[HSE06] ScInN2 [P4/mmm], -1% biaxial strain in the (001) plane: calculated energy gap = 1.77 eV
[GGA-PBE] rock salt LaP, +1.5% axial strain in the [001] direction: calculated energy gap = 0.00 eV
[GGA-PBEsol] cubic YPb3S4 [Pm-3m]: calculated energy gap = 0.00 eV
[GGA-PBEsol] B1 RbF: calculated energy gap = 5.62 eV [observed: band gap = 10.3 eV]
[GGA-PBEsol] tetragonal ordered In0.25Ga0.75As [P-4m2] (remark: doubtful: the gap is so narrow that the bands may be crossed or inverted): calculated energy gap = 0.09 eV [observed: In0.25Ga0.75As (alloy, F-43m): band gap = 1.18 eV (film, strained on GaAs, optical measurement)]
[optB88-vdW] fcc Ir, at 2.5 GPa: calculated energy gap = 0.00 eV [observed: Ir (fcc, Fm-3m) at ambient pressure: band gap = 0 eV (a metal, no gap)]
[GGA-PBEsol] wurtzite BeO, at 20 GPa: calculated energy gap = 8.37 eV [observed: BeO (P63mc) at ambient pressure: band gap = 10.5 eV (300 K, average over anisotropy)]
[GGA-PBEsol] orthorhombic SiTiC [Cmmm]: calculated energy gap = 0.00 eV
[optB88-vdW] rock salt TiN, +0.8% axial strain in the [111] direction: calculated energy gap = 0.00 eV [observed: unstrained TiN (rock-salt (B1), Fm-3m): band gap = 0 eV (a metal, no gap)]
[GGA-PBEsol] trigonal ordered Ga0.5Al0.5P0.75As0.25 [P3m1], lattice fixed to that of In2Al2P3As: calculated energy gap = 0.97 eV
[GW (G0W0 from PBE)] MgCN2 [R-3m]: calculated energy gap = 6.19 eV
[MS2] ZB GaAs, (111) biaxial strain, ε = +1.5%: calculated energy gap = 0.67 eV [observed: unstrained GaAs (F-43m): band gap = 1.42 eV (300 K, bulk)]
[r²SCAN] KF [Fm-3m], -1.5% biaxial strain in the (001) plane: calculated energy gap = 7.03 eV [observed: unstrained KF (rock salt, Fm-3m): band gap = 10.8 eV (mostly low-temperature values)]
[HSE06] trigonal GeSSe [P3m1], uniaxial strain ∥ [0001]: -1.5%, transverse dimensions constant: calculated energy gap = 0.68 eV
[GGA-PBE] MgZnSSe [P3m1], -1.5% biaxial strain in the (0001) plane: calculated energy gap = 1.77 eV
[GW (G0W0 from PBE)] ScAlN2 [P3m1], -1.2% biaxial strain in the (0001) plane: calculated energy gap = 4.27 eV
[GGA-PBEsol] γ-MoC [P-6m2], +1.5% uniaxial strain along [11-20], other dimensions held: calculated energy gap = 0.00 eV [observed: unstrained MoC (NaCl type, Fm-3m): band gap = 0 eV (a metal, no gap)]
[PBE0] ZnO [F-43m], -4.5% uniaxial strain along [111], other dimensions held: calculated energy gap = 3.14 eV [observed: unstrained ZnO (zinc blende, F-43m): band gap = 3.27 eV]
[r²SCAN] cubic perovskite KZnF3, at 12 GPa: calculated energy gap = 4.87 eV
[r2SCAN0] wurtzite ZnS [P63mc]: calculated energy gap = 4.62 eV [observed: band gap = 3.91 eV (2H, 2 K, gap at Gamma)]
[GGA-PBE] rhombohedral ordered Hg0.5Zn0.5Te [R3m], lattice fixed to that of CdZnTe2: calculated energy gap = 0.00 eV
[PBE+U] layered LiCoO2 [R-3m]: calculated energy gap = 2.48 eV
[HSE06] monoclinic ordered Ba0.5Sr0.5Mg2Sb2 [C2/m]: calculated energy gap = 1.48 eV
[GGA-PBEsol] orthorhombic VMoN2 [Imm2]: calculated energy gap = 0.00 eV